Calculated properties

| compound | symmetry | system | theory | result | experiment |
|---|---|---|---|---|---|
| ZrScRu7 | Cm, monoclinic | - | SevenNet-l3i5 (machine-learned potential) | bulk elastic modulus 191 GPa | - |
| Sc2SSe2 | C2/m, monoclinic | - | HSE06 | calculated bandgap energy 1.5 eV | - |
| Mg4IrPdIn2 | P-6m2 | - | PBEsol | volume 19 Å³/atom | - |
| MgCdS2 | P4/mmm, tetragonal | at 6 GPa | r²SCAN | calculated bandgap energy 0.7 eV | - |
| Ba2BiSbO6 | R-3, rhombohedral | - | LDA | volume 15 Å³/atom | volume = 15.66 Å³/atom (diffraction) |
| KTaO3 | Pm-3m | +2% biaxial strain in the (110) plane | WC | CBM effective mass 0.41 m0 | unstrained KTaO3 (perovskite, Pm-3m): electron mass = 0.8 m_e (density-of-states, Seebeck coefficient) |
| Au2Ag3 | Immm, orthorhombic | - | EAM (force field) | lowest Γ-point phonon frequency excluding acoustic modes (imaginary reported as negative) 47.65 cm-1 | - |
| PbAg2GeO4 | I222 | at 16 GPa | DD-RSH-CAM | calculated bandgap energy 2.4 eV | - |